DFT results

Compound, Space group, Case, lab value, Theory, Remark, Result
AgAlSeSO8, C2/m, C2/m order with 0% unlike pairs, -, MACE-MPA-0+D3(BJ) (machine-learned potential), doubtful: it relaxed to a cell whose proportions differ from the given one's by over 8%, E − E(Cm ordering) 3.145 meV per atom
PtAl4Ge, P4/mmm, -, -, BEEF-vdW, without LO-TO splitting, highest phonon wavenumber at q = 0 (without LO–TO splitting) 346 cm-1
Pb6SiS8, F-43m, -, -, HSE06, -, calculated direct band gap 2.837 eV; reciprocal of the direction-averaged inverse hole effective mass 1.490 m₀
TiIr2Ge, Fm-3m, on the lattice of FeIr2Ge, -, LDA, -, calculated band gap E_g 0.00 eV
CuSn, P6/mmm, -, -, r²SCAN, -, calculated band gap E_g 0.00 eV
B11 TiCu, -, -, volume = 14.22 Å³/atom (diffraction), r2SCAN+D3(BJ)-ATM, -, average volume per atom 13.9 A^3/atom
K2O8IBr, I-4m2, -, -, r²SCAN, -, average volume per atom 17.7 A^3/atom
K2AuCuSe2, C2/m, -, -, PBEsol, -, reciprocal of the direction-averaged inverse hole effective mass 0.357 m₀
PdPt4, C2/m, -, -, LDA, -, electronic density of states near the Fermi level (within about 0.2 eV) 1.898 states/eV per atom
Ta6Mo, I4/mmm, at 6 GPa, -, HSE06, -, electronic density of states near the Fermi level (within about 0.2 eV) 0.906 states/eV per atom
Pb4MnSe2Te3, I4mm, +1.2% biaxial strain in the (001) plane, -, r2SCAN+rVV10, not the ground state, total magnetic moment per atom 0.50 μB per atom
SnGe5Si2, Pmm2, -, -, r²SCAN, -, average volume per atom 23.4 A^3/atom